- hafnium titanium carbide (Hf5TiC5) (space group C2/m, monoclinic): isotropic Eliashberg theory in r²SCAN superconducting temperature by isotropic Eliashberg theory in r2SCAN 0.3 K
- tin telluride (Sn2Te3) (space group P-3m1, trigonal): isotropic Eliashberg theory in r²SCAN superconducting temperature by isotropic Eliashberg theory in r2SCAN 2.2 K
- orthorhombic GePt: isotropic Eliashberg theory in r²SCAN superconducting temperature by isotropic Eliashberg theory in r2SCAN 0.0 K [experiment: superconducting temperature = 0.4 K]
- scandium hafnium nitride (ScHfN2) (space group R-3m, rhombohedral): isotropic Eliashberg theory in r²SCAN superconducting temperature by isotropic Eliashberg theory in r2SCAN 1.3 K
- zirconium niobium carbide (ZrNb2C3) (space group P-3m1, trigonal): isotropic Eliashberg theory in r²SCAN superconducting temperature by isotropic Eliashberg theory in r2SCAN 8.6 K
- praseodymium rhenium silicide (PrRe2Si2) (space group Imma, orthorhombic): isotropic Eliashberg theory in r²SCAN superconducting temperature by isotropic Eliashberg theory in r2SCAN 0.0 K
- La2Pd2In intermetallic (space group P4/mbm, tetragonal): isotropic Eliashberg theory in r²SCAN superconducting temperature by isotropic Eliashberg theory in r2SCAN 1.4 K
- scandium bismuth oxide (Sc2BiO) (space group P4/nmm, tetragonal): isotropic Eliashberg theory in r²SCAN superconducting temperature by isotropic Eliashberg theory in r2SCAN 0.2 K